{"compound": "FeUSi2", "space_group": "P2_1/m", "method": "DFT (PBE)", "maximum on-site magnetic moment [Bohr magnetons]": 1.56, "net magnetization [T]": 0.32, "modulus of the electron spin polarization P(EF) [%]": 71, "energy of the lowest non-ferromagnetic order relative to the ferromagnetic state [meV per magnetic atom]": 3}
{"compound": "ScTmF6", "space_group": "P-6", "method": "r2SCAN meta-GGA", "remark": "4f moments left out", "magnetization M [μ_B/atom]": 0.00}
{"compound": "Hg3Li2S4", "space_group": "Cm", "method": "r²SCAN+rVV10", "ρ [g/cm3]": 6.37, "decomposition energy (negative if stable) [meV per atom]": 54, "cohesion energy [eV/atom]": 2.59}
{"compound": "SnBaK2Te4", "space_group": "I-42m", "method": "r2SCAN meta-GGA", "ρ [g/cm3]": 4.59, "decomposition energy (negative if stable) [meV per atom]": 5, "cohesion energy [eV/atom]": 3.17, "measured": "SnBaK2Te4 (cubic): density 4.745 g/cm³ (single crystal, calculated from X-ray cell)"}
{"compound": "SnMn2S4", "space_group": "Cmmm", "system": "transition: Néel", "method": "r²SCAN fit to orders", "θCW (fit to energies of magnetic configurations) [K]": -462, "magnon band width W_mag (fit to spin configurations) [meV]": 35, "spin-wave velocity (total-energy mapping) [km s⁻¹]": 15.7}
{"compound": "PrB2C2", "space_group": "P4/mbm", "method": "r2SCAN meta-GGA", "G [GPa]": 126, "Young's modulus E [GPa]": 304}
{"compound": "Pt3Cs2Te2O12", "space_group": "C2/m", "method": "r2SCAN meta-GGA", "ρ [g/cm3]": 5.56, "decomposition energy (negative if stable) [meV per atom]": 26, "cohesion energy [eV/atom]": 4.03}
{"compound": "TiNaF5", "space_group": "P2_1/c", "method": "r²SCAN+rVV10", "mean atomic volume [Å3/atom]": 12.9}
{"compound": "CdNi2F7", "space_group": "P21/c", "method": "r²SCAN+U", "ρ [g/cm3]": 4.78, "decomposition energy (negative if stable) [meV per atom]": 33}
{"compound": "O'3-NaNiO2", "space_group": "C2/m", "method": "r²SCAN+rVV10", "calculated minimum direct energy gap [eV]": 0.60}
{"compound": "CrCs2SiN4", "space_group": "F-43m", "method": "r²SCAN+rVV10", "ΔEf [eV/atom]": -0.75}
{"compound": "HfCeO4", "space_group": "P-4m2", "method": "HSE06 hybrid DFT", "calculated minimum direct energy gap [eV]": 3.77}
{"compound": "FeCr3Ta2", "space_group": "P6_3/mmc", "method": "r2SCAN meta-GGA", "ΔEf [eV/atom]": 0.04}
{"compound": "BeSiTe3", "space_group": "C2/m", "method": "r²SCAN+rVV10", "calculated band gap [eV]": 0.98}
{"compound": "scheelite WSrO4", "space_group": "I4_1/a", "method": "r2SCAN meta-GGA", "calculated minimum direct energy gap [eV]": 4.97}
{"compound": "Nb2Ti3Cr2O13", "space_group": "P2/m", "method": "r²SCAN+U", "magnetization M [μ_B/atom]": 0.00}
{"compound": "ZrNaCsSe3", "space_group": "Cmcm", "method": "r2SCAN meta-GGA", "ρ [g/cm3]": 4.50, "decomposition energy (negative if stable) [meV per atom]": 172, "cohesion energy [eV/atom]": 3.93}
{"compound": "G-phase Ni16Hf6Si7", "method": "r2SCAN meta-GGA", "mean atomic volume [Å3/atom]": 12.5}
{"compound": "CoBaF4", "space_group": "I-42m", "method": "r2SCAN meta-GGA", "magnetization M [μ_B/atom]": 0.00}
{"compound": "LaP3O9", "space_group": "C222_1", "method": "r²SCAN0", "calculated band gap [eV]": 8.71}
{"compound": "ThCuTlSe3", "space_group": "Cmcm", "method": "r2SCAN meta-GGA", "mean atomic volume [Å3/atom]": 27.8, "measured": "volume 26.79 Å³/atom (100 K, diffraction)"}
{"compound": "CeSrN2", "space_group": "P4/nmm", "method": "HSE06 hybrid DFT", "calculated band gap [eV]": 0.98}
{"compound": "MnLiP", "space_group": "P4_222", "method": "r²SCAN+rVV10", "mean atomic volume [Å3/atom]": 15.9}
{"compound": "CsKBe2V2O8", "space_group": "P-3m1", "method": "r²SCAN+rVV10", "G [GPa]": 28.5, "Young's modulus E [GPa]": 71.6}